[DFT (PBE)] Pd3Ni3GeSi2 [P-6, #174], at 16 GPa: mean density of states in a window of roughly ±0.2 eV centred on EF = 0.224 states/eV per atom
[hybrid DFT (HSE06)] HfTiS4, atomically thin sheet, biaxial strain ε∥ = +2%: valence band maximum below the vacuum level = 6.81 eV
[PBE+D3] Te3O4 [Pmmm, #47], at 6 GPa: cell volume per atom = 20.3 Å³ per atom
[rev-vdW-DF2] FeZnTe2 [P-4m2, #115], uniaxial [110] strain of +2.4%: maximum local spin moment = 2.715 Bohr magnetons, strain energy = 0.863 meV atom⁻¹, uniaxial stress (+ tensile, − compressive) = 0.510 GPa
[PBE+U] perovskite NaCoF3: maximum local spin moment = 2.770 Bohr magnetons; vs experiment: ordered moment = 2.89 μB (for Co, 4 K, powder neutron diffraction)
[PET-MAD-S 1.6 (machine-learned potential)] InGaAsSb [P3m1, #156]: isotropic shear modulus μ (Hill approximation) = 28.44 GPa, Hill Young's modulus EH = 72.17 GPa, c11 = 93.03 GPa, c12 = 36.77 GPa, c13 = 24.14 GPa, c33 = 112.7 GPa
[CHGNet 0.3.0+D3(BJ) (machine-learned potential)] rock-salt NaBr [Fm-3m], at 6 GPa: cell volume per atom = 22.1 Å³ per atom; vs experiment: NaBr (Fm-3m) at ambient pressure: volume = 26.65 Å³/atom (305 K, diffraction)
[HSE06@PBE] SrMgI4 [R-3m, #166]: computed bandgap energy = 2.62 eV
[vdW-DF2] MoSeTe [R3m, #160], +6.75% [1-100]/[11-20] shear strain: lowest zone-center optical phonon frequency (negative if imaginary) = 116.8 1/cm
[DFT (PBEsol)] CdFeO2 [P4/mmm], at 3 GPa: lattice constant a = 3.830 angstrom, crystallographic density Dx = 7.424 g cm⁻³, mean nearest-neighbour distance = 2.049 angstrom, shortest Fe nearest-neighbour distance = 1.915 angstrom, first-shell Fe bond distance (max.) = 1.915 angstrom, volume strain εV = -2.151 %
[optB88-vdW] GaBNSb [R3m]: mean density of states in a window of roughly ±0.2 eV centred on EF = 0.220 states/eV per atom
[DFT (PBEsol)] TiNbMoSi6 [P2, #3], (001) plane strained biaxially by -1.2%: first-shell Nb bond distance (max.) = 2.729 angstrom, lattice strain Δd/d0 of the (001) planes = 0.561 %
[DFT (PBEsol)] MgAl4GeN6 [Cm, #8]: average distance from the Ge site to its 4 nearest neighbors = 1.885 angstrom
[HSE06@PBE] CsKSe [F-43m, #216]: computed minimum direct energy gap = 3.216 eV
[hybrid DFT (HSE06)] Ca2LaTaO6 [Pmm2, #25], constrained to the Pb2LaTaO6 lattice: computed minimum direct energy gap = 3.887 eV
[HSE06@PBE] Ga4Te3Se [P3m1], +2.25% biaxial strain in the (0001) plane (remark: doubtful: the gap is so narrow that the bands may be crossed or inverted): computed bandgap energy = 0.05 eV
[DFT (PBEsol)] LaCo2As2 [I4/mmm, #139]: mean density of states in a window of roughly ±0.2 eV centred on EF = 0.619 states/eV per atom, spin polarization around the Fermi energy = 2.71 %, maximum local spin moment = 0.778 Bohr magnetons
[DFT (PBEsol)] PbSrZr2O6 [R3m, #160]: enthalpy of formation = -2.97 eV atom⁻¹
[DFT (r2SCAN)] Li8S3O [Pm-3m, #221], (001) plane strained biaxially by +1.5%: mh* (harmonic average over directions) = 0.828 m_e
[PET-MAD-S 1.6 (machine-learned potential)] GaAl3PSb3 [Cm, #8]: enthalpy of formation = -0.31 eV atom⁻¹
[HSE06@PBE] carbon dioxide [C2, #5]: computed bandgap energy = 10.02 eV
[DFT (PBEsol)] In4Al2P3Sb3 [Cm]: lattice constant a = 18.65 angstrom, lattice constant b = 4.309 angstrom, c-axis length = 8.539 angstrom, crystallographic density Dx = 4.831 g cm⁻³, mean nearest-neighbour distance = 2.563 angstrom, angle between the a and c axes of the conventional cell = 103.2 degrees
[DFT (PBEsol)] Ti3Ru2Al3 [Pmm2, #25], uniaxial [100] strain of -1.6%: total magnetic moment per atom = 0.00 μB/atom
[PET-OMat-S+D3(BJ) (machine-learned potential)] Hf2TiS3Se3, atomically thin sheet, biaxial strain ε∥ = +2% (remark: without LO-TO splitting): highest Γ-point phonon frequency = 311 1/cm